Computed values

* La3FeC3 (Cmcm), (001) surface, 5.4 Å film: PBEsol+DMFT largest lasting moment of a d shell in the paramagnet 0.452 μB, largest instantaneous moment of a d shell 1.771 μB, mass enhancement of the quasiparticles 1.192
* Cd₂HgS₂Se (Cmc2₁, no. 36): r²SCAN+SOC hole mass (harmonic mean over directions) 0.289 m_e
* magnesium lead tin sulfide Mg₂Pb₂SnS₅ (R3m, no. 160), (11-20) slab, 3.9 Å film: HISS calculated smallest direct gap 3.333 eV
* PtNi₂Cu₃Al₆ intermetallic (P4mm, no. 99), Ag on the Ni site (site 1 of 2), 1 in 8: AM05 density of states within about 0.4 eV of the Fermi level 0.246 states/eV per atom
* gadolinium manganite (Pnma, no. 62), (1 0 0) slab, 11.1 Å film: HSE12 (remark: not the ground state) calculated band gap 2.22 eV [experiment: bulk GdMnO3 (Pnma): band gap 1.2 eV (UV-visible absorption)]
* strontium zinc phosphide SrZn₂P₂ (P-3m1, no. 164), In on the Zn site, 1 in 12: r2SCAN meta-GGA substitution energy 1.28 eV
* platinum silicide (I4/mcm, no. 140), (1 1 0) slab, 11.6 Å film: DFT (PBEsol) surface energy 0.99 J/m²
* magnesium cadmium mercury telluride MgCd₅HgTe₇ (P1, no. 1), Bi on the Te site (site 5 of 7), 1 in 14: WC (remark: doubtful: it includes the strain energy of another functional's geometry) substitution energy 1.85 eV
* Mo₃S₂Se₃Te (Cm, no. 8): rVV10 lowest optical phonon at the zone centre (negative if imaginary) 89.19 cm⁻¹
* sodium thallium oxide NaTlO₂ (P6₃/mmc, no. 194), neutral vacant Na site, 32-atom cell: r²SCAN+D3(BJ) net spin moment of the cell 1 μB, largest spin moment on one atom 0.102 μB
* Hf₃TaS₄Se₄ (Cm, no. 8), neutral vacant Se site (site 4 of 4), 24-atom cell, from the pure elements: PET-OMat-S (machine-learned potential) (remark: doubtful: it includes the strain energy of another functional's geometry) defect formation energy 3.06 eV
* vanadium tantalum carbide VTaC₂ (P3, no. 143), Nb on the Ta site (site 3 of 3), 1 in 9: r2SCAN meta-GGA substitution energy 0.12 eV
* MoSn₂ intermetallic (I4/mcm, no. 140), neutral interstitial H atom, 24-atom cell, Mo-rich: r2SCAN meta-GGA defect formation energy 0.51 eV
* MAX-phase Ti₂AlN, Na on the Al site, 1 in 8: HSE06 hybrid DFT density of states within about 0.4 eV of the Fermi level 0.365 states/eV per atom
* calcium yttrium sulfide CaYS₂ (P4/mmm, no. 123), (1 1 0) slab, 8.3 Å film: HSE06 hybrid DFT (remark: doubtful) work function 1.92 eV
* NaLiCa₂Tl₂Sn₂ (P-4m2, no. 115): DFT (PBEsol) (remark: doubtful: the gap is so narrow that the bands may be crossed or inverted) calculated band gap 0.05 eV
* PtAu₅Cu₆ intermetallic (Immm, no. 71): EAM (force field) (remark: without LO-TO splitting) top optical phonon 204 cm⁻¹
* CoNi₂ intermetallic, thin (0001)-oriented layer, about 12 Å thick ({111} on the underlying cubic axes), with Cu for the outermost Ni: DFT (PBEsol) density of states within about 0.2 eV of the Fermi level 1.056 states/eV per atom, spin polarisation near the Fermi level -66.85 %, largest spin moment on one atom 1.591 μB
* barium zinc bismuth antimonide BaZnBiSb (I4/mmm, no. 139): r2SCAN meta-GGA bulk modulus 39 GPa
* FeCo₂Pt intermetallic (I-4m2, no. 119): BEEF-vdW (remark: doubtful: it includes the strain energy of another functional's geometry) energy of formation -0.09 eV per atom
* Ca₄LaB₃O₁₀ (Cm, no. 8), S on the O site (site 2 of 6), 3.33% S: HSE06 hybrid DFT calculated widest gap near the Fermi level 5.751 eV, calculated gap between filled and empty levels 5.751 eV
* Ca5Sn3H (Fmmm): TASK density of states within about 0.4 eV of the Fermi level 0.433 states/eV per atom
* Fr2AgAuCl6 (I4/mmm), (100) surface, 3.6 Å film: HISS (remark: doubtful: it includes the strain energy of another functional's geometry) surface energy 0.10 J/m²
* Hf4AuGeN2 (P-6m2), neutral Ge vacancy, 32-atom cell, from the pure elements: PET-MAD-S 1.6 (machine-learned potential) defect formation energy 1.95 eV